We ran PBE on V5B2Si (#69) and found that its density of states within about 0.4 eV of the Fermi level is 0.455 states/eV per atom.
When Ga2NP (P3m1) is calculated with PW91, the density of states within about 0.4 eV of the Fermi level is 0.066 states/eV per atom.
We ran r2SCAN on Pb substituting for In in In (I4/mmm) (1 in 27) (remark: doubtful) and found that its density of states within about 0.4 eV of the Fermi level is 0.403 states/eV per atom.
When CrFeS2 (#164) is calculated with PBE, the density of states within about 0.4 eV of the Fermi level is 0.782 states/eV per atom and the largest spin moment on one atom is 2.870 μB.
We ran PBE on a P-on-Ge substitution (PGe) (site 9 of 15) in SnGe15 (#8) (1 in 30) (remark: doubtful) and found that its density of states within about 0.4 eV of the Fermi level is 0.147 states/eV per atom.
We ran PBE on Al substituting for Zn in MgZn (P63/mmc) (16.7% Al) and found that its density of states within about 0.4 eV of the Fermi level is 0.353 states/eV per atom.
When N substituting for O in AuInO2 (R-3m) (25% N) is calculated with TPSS, the density of states within about 0.4 eV of the Fermi level is 0.457 states/eV per atom.
When a neutral Se antisite on the Sn site (SeSn) in SnPt2Se6 (#148) (36-atom cell) is calculated with PBE+D3(BJ), the density of states within about 0.4 eV of the Fermi level is 0.215 states/eV per atom.
We ran PBEsol on Zn substituting for Co in CoP3 (Im-3) (12.5% Zn) and found that its density of states within about 0.4 eV of the Fermi level is 0.171 states/eV per atom.
We ran PBEsol on InMnH3 (R3m) and found that its density of states within about 0.4 eV of the Fermi level is 0.329 states/eV per atom, its spin polarisation near the Fermi level is -16.77 % and its largest spin moment on one atom is 1.094 μB.
When a neutral missing Al atom (VAl) in cubic Laves phase YAl2 (24-atom cell) is calculated with PBE (remark: doubtful), the density of states within about 0.4 eV of the Fermi level is 0.618 states/eV per atom.
We ran SCAN on In5AlN4AsP (Cm) and found that its density of states within about 0.4 eV of the Fermi level is 0.062 states/eV per atom.
When TaWAs2 (#25) is calculated with r2SCAN, the density of states within about 0.4 eV of the Fermi level is 0.377 states/eV per atom.
We ran PBEsol on a Si-on-C substitution (SiC) in Zr2CS MAX phase (#194) (1 in 8) and found that its density of states within about 0.4 eV of the Fermi level is 0.219 states/eV per atom.
Experimentally, ZrN (Fm-3m) has a plasma energy of 8.07 eV (at room temperature, by spectroscopic ellipsometry, on an epitaxial film). When ZrN (#71) is calculated with PBE, the density of states within about 0.4 eV of the Fermi level is 0.337 states/eV per atom, the Drude plasma energy (mean over directions) is 8.676 eV and the resistivity times mean free path, ρλ (mean over directions) is 6.783 10⁻¹⁶ Ω m².
We ran r2SCAN on CuGaS2 (#31) and found that its density of states within about 0.4 eV of the Fermi level is 0.033 states/eV per atom.
We ran LDA on a neutral Nb interstitial (Nb_i) in NbSeTe (#156) (36-atom cell) and found that its density of states within about 0.4 eV of the Fermi level is 0.567 states/eV per atom.
We ran PBEsol on TiCrB (P-62m) and found that its density of states within about 0.4 eV of the Fermi level is 0.805 states/eV per atom, its spin polarisation near the Fermi level is 20.85 % and its largest spin moment on one atom is 0.755 μB.
We ran PBEsol on Mn substituting for Ti in Ti6Ni16Ge7 (Fm-3m) (1 in 6) and found that its density of states within about 0.4 eV of the Fermi level is 0.726 states/eV per atom, its spin polarisation near the Fermi level is 3.03 %, its net spin moment of the cell is 3.776 μB and its largest spin moment on one atom is 3.498 μB.
We ran TPSS on ZrCl3 (#193) (remark: doubtful) and found that its density of states within about 0.4 eV of the Fermi level is 0.262 states/eV per atom.
When Al4PBi2Sb (#156) is calculated with PBE+D3(BJ), the density of states within about 0.4 eV of the Fermi level is 0.059 states/eV per atom.
We ran RPBE+D3 on a Ga-on-Be substitution (GaBe) in BeGeAs2 (#160) (1 in 7) and found that its density of states within about 0.4 eV of the Fermi level is 0.118 states/eV per atom.
We ran PBEsol on Al substituting for Ni in FeCoPtNi (Pmmm) (12.5% Al) and found that its density of states within about 0.4 eV of the Fermi level is 0.860 states/eV per atom, its spin polarisation near the Fermi level is -41.13 %, its net spin moment of the cell is 42.93 μB and its largest spin moment on one atom is 2.841 μB.
We ran PBE on δ-HfN and found that its density of states within about 0.4 eV of the Fermi level is 0.295 states/eV per atom.
We ran PBE+D3(BJ) on a neutral Ta-on-W antisite in TaWS2Se2 (P3m1) (24-atom cell) (remark: doubtful) and found that its density of states within about 0.4 eV of the Fermi level is 0.476 states/eV per atom.
When an As-on-P substitution (AsP) (next to 2 Mo and 4 W) in TaWMo2P4 (#25) (under -0.8% of biaxial strain in the (001) plane (on the ordered crystal's own axes), 12.5% As) is calculated with rev-vdW-DF2, the density of states within about 0.4 eV of the Fermi level is 0.384 states/eV per atom.
When Ag substituting for Ti (site 2 of 2) in WTi4C5 (R-3m) (25% Ag) is calculated with r2SCAN, the density of states within about 0.4 eV of the Fermi level is 0.425 states/eV per atom.
We ran LAK on GeSi2C2 (R3m) and found that its density of states within about 0.4 eV of the Fermi level is 0.118 states/eV per atom.
We ran PBE on a Ti-on-Zr substitution (TiZr) (site 2 of 2) in Hf2Zr2NbN5 (#160) (25% Ti) and found that its density of states within about 0.4 eV of the Fermi level is 0.354 states/eV per atom.
When P substituting for Te (site 2 of 4) in NbWTe4 (Cm) (1 in 24) is calculated with r2SCAN+rVV10, the density of states within about 0.4 eV of the Fermi level is 0.438 states/eV per atom.
When a neutral missing La atom (VLa) in LaB6 (#221) (28-atom cell) is calculated with r2SCAN, the density of states within about 0.4 eV of the Fermi level is 0.057 states/eV per atom.
When Ti2WN3 (#12) is calculated with PBE, the density of states within about 0.4 eV of the Fermi level is 0.472 states/eV per atom.